DFT results

Task: estimate the r2SCANh result for RhNaS₂ (R3̄m, No. 166).
Answer: computed lowest direct bandgap 2.029 eV

Task: estimate the rev-vdW-DF2 result for AgP₂ (P2₁/c, No. 14).
Answer: computed lowest direct bandgap 0.629 eV

Task: estimate the GW (G₀W₀@PBEsol) result for AgHS (Aem2, No. 39) (-0.75% biaxial strain in the (100) plane).
Answer: computed lowest direct bandgap 3.660 eV

Measurements on V2Ca3O8 (R3c) find a band gap of 3.55 eV (powder, UV-vis diffuse reflectance).
Task: estimate the HISS+SOC result for V₂Ca₃O₈ (C2/m, No. 12).
Answer: computed lowest direct bandgap 6.002 eV